Simulation summary

ordered Zr₀.₅Ti₀.₅TaSi₂ (Pmm2) by PET-OMAD-S (machine-learned potential) (remark: doubtful: it relaxed to a cell whose proportions differ from the given one's by over 8%) => Voigt–Reuss–Hill shear modulus 62.53 GPa, VRH Young's modulus 164.6 GPa, VRH Poisson's ratio 0.316, isotropic aggregate V_P 5.388 km/s, polycrystalline transverse sound velocity 2.796 km/s, Debye temperature from elastic constants 370.4 K
intermetallic Fe₂CoMn (R3m) by PET-OMat-S (machine-learned potential) => Voigt–Reuss–Hill shear modulus 109.2 GPa, VRH Young's modulus 251.2 GPa, C11 309.2 GPa, C12 39.07 GPa, C13 -3.47 GPa, C33 396.9 GPa
SrHgAsBr (Pmm2) by PET-MAD-S 1.6 (machine-learned potential) => Voigt–Reuss–Hill shear modulus 8.37 GPa, VRH Young's modulus 22.07 GPa, VRH Poisson's ratio 0.318, isotropic aggregate V_P 2.312 km/s, polycrystalline transverse sound velocity 1.195 km/s, Debye temperature from elastic constants 126.3 K
Al4As3Sb (Pmm2) by DFT-LDA => Voigt–Reuss–Hill shear modulus 39.71 GPa, VRH Young's modulus 99.93 GPa
hexagonal Gd2O3 (P-3m1) by r2SCAN meta-GGA => Voigt–Reuss–Hill shear modulus 49.75 GPa, VRH Young's modulus 133.9 GPa, C11 248.6 GPa, C12 143.6 GPa, C13 98.86 GPa, C33 171.2 GPa; vs experiment: Gd2O3 (C2/m): shear modulus 58.8 GPa (polycrystal, room-temperature moduli extrapolated linearly to zero porosity); Gd2O3 (phase not stated): Young's modulus 124 GPa (ceramic, containing about 2% Tb, sintered at 1500 C)
Cu3Au-type Ni₃Mn by MACE-MPA-0 (machine-learned potential) => Voigt–Reuss–Hill shear modulus 99.79 GPa, VRH Young's modulus 255.0 GPa, C11 285.9 GPa, C12 144.1 GPa, C44 125.5 GPa, VRH Poisson's ratio 0.278
ordered Mg₀.₂₅Cd₀.₂₅Zn₀.₅O (P3m1), P3m1-ordered, unlike-pair fraction 30% by SevenNet-0 (machine-learned potential) => Voigt–Reuss–Hill shear modulus 32.62 GPa, VRH Young's modulus 89.33 GPa, C11 156.7 GPa, C12 90.59 GPa, C13 86.43 GPa, C33 189.3 GPa
intermetallic Li₆PtPb₂ (P-62m) by MACE-MPA-0 (machine-learned potential) => Voigt–Reuss–Hill shear modulus 13.46 GPa, VRH Young's modulus 35.07 GPa, C11 54.36 GPa, C12 15.42 GPa, C13 16.24 GPa, C33 63.39 GPa
Ti3V3Al2C4 (P-3m1) by SevenNet-l3i5 (machine-learned potential) => Voigt–Reuss–Hill shear modulus 72.46 GPa, VRH Young's modulus 187.2 GPa, C11 301.9 GPa, C12 125.8 GPa, C13 90.43 GPa, C33 184.1 GPa
SrCaSn2O6 (P4/mmm) by rigid-ion Morse (force field) => Voigt–Reuss–Hill shear modulus 92.53 GPa, VRH Young's modulus 232.0 GPa, C11 299.8 GPa, C12 86.68 GPa, C13 84.95 GPa, C33 300.6 GPa
NaNbOH3 (P-1) by SevenNet-l3i5 (machine-learned potential) (remark: doubtful: it relaxed to a cell whose proportions differ from the given one's by over 8%) => Voigt–Reuss–Hill shear modulus 13.98 GPa, VRH Young's modulus 36.49 GPa
magnesium orthogermanate (Mg₂GeO₄) (P-3m1) by DFT (PBE) => Voigt–Reuss–Hill shear modulus 59.10 GPa, VRH Young's modulus 149.8 GPa, C11 160.8 GPa, C12 70.74 GPa, C13 55.04 GPa; vs experiment: Mg2GeO4 (spinel, Fd-3m): shear modulus 110 GPa (single crystal, 298 K)
Li₄Cr₃NiO₈ (lithium chromium nickel oxide) (R-3m) by PET-OMat-S (machine-learned potential) (remark: not the ground state) => Voigt–Reuss–Hill shear modulus 57.58 GPa, VRH Young's modulus 149.3 GPa, C11 273.8 GPa, C12 87.70 GPa, C13 55.50 GPa, C33 182.7 GPa
GeSi₁₃ (R3m) by MACE-MPA-0 (machine-learned potential) => Voigt–Reuss–Hill shear modulus 48.27 GPa, VRH Young's modulus 121.8 GPa, C11 161.0 GPa, C12 53.37 GPa, C13 41.06 GPa, C33 172.2 GPa
normal spinel manganese gallium oxide by MACE-MPA-0+D3(BJ) (machine-learned potential) => Voigt–Reuss–Hill shear modulus 56.23 GPa, VRH Young's modulus 151.9 GPa, VRH Poisson's ratio 0.350, isotropic aggregate V_P 6.657 km/s, polycrystalline transverse sound velocity 3.193 km/s, Debye temperature from elastic constants 479.0 K
monoclinic indium(II) selenide (C2/m) by PET-MAD-S 1.6+D3(BJ) (machine-learned potential) => Voigt–Reuss–Hill shear modulus 16.32 GPa, VRH Young's modulus 41.26 GPa, VRH Poisson's ratio 0.264
scandium(III) nitride (ScN) (P6₃mc), same cell size and shape as InN by r2SCAN meta-GGA => Voigt–Reuss–Hill shear modulus 55.18 GPa, VRH Young's modulus 141.0 GPa, C11 193.6 GPa, C12 82.11 GPa, C13 70.61 GPa
In₃PAs₂ (P3m1) by PET-OMAD-S (machine-learned potential) => Voigt–Reuss–Hill shear modulus 26.76 GPa, VRH Young's modulus 69.23 GPa, C11 98.35 GPa, C12 38.02 GPa, C13 31.24 GPa, C33 105.4 GPa
ordered K₁.₅Na₀.₅SeO₄ (P-3m1), same cell size and shape as K₃NaS₂O₈ by r2SCAN meta-GGA => Voigt–Reuss–Hill shear modulus 28.77 GPa, VRH Young's modulus 73.22 GPa, C11 92.26 GPa, C12 35.15 GPa, C13 25.13 GPa
cubic trilithium bismuthide (Fm-3m) by PW91 => Voigt–Reuss–Hill shear modulus 23.43 GPa, VRH Young's modulus 55.37 GPa, C11 41.74 GPa, C12 22.63 GPa, C44 42.03 GPa
ZrCr₄N₅ (zirconium chromium nitride) (R-3m) by MACE-MPA-0 (machine-learned potential) => Voigt–Reuss–Hill shear modulus 82.33 GPa, VRH Young's modulus 215.5 GPa, C11 319.5 GPa, C12 151.4 GPa, C13 129.8 GPa, C33 247.9 GPa
ordered Ga₀.₇₅Al₀.₂₅As (P-4m2) by r2SCAN meta-GGA => Voigt–Reuss–Hill shear modulus 47.01 GPa, VRH Young's modulus 116.2 GPa, VRH Poisson's ratio 0.236, Vickers hardness H_V from an empirical formula 7.098 GPa, isotropic aggregate V_P 5.281 km/s
ordered GaSe₀.₇₅S₀.₂₅ (R3m) by PET-OMat-S+D3(BJ) (machine-learned potential) => Voigt–Reuss–Hill shear modulus 19.87 GPa, VRH Young's modulus 49.52 GPa, C11 98.25 GPa, C12 26.62 GPa, C13 9.98 GPa, C33 38.53 GPa
intermetallic Ag₂CuSn (Pmm2) by PET-OMat-S (machine-learned potential) => Voigt–Reuss–Hill shear modulus 19.31 GPa, VRH Young's modulus 53.66 GPa, VRH Poisson's ratio 0.390, isotropic aggregate V_P 3.398 km/s, polycrystalline transverse sound velocity 1.446 km/s, Debye temperature from elastic constants 186.1 K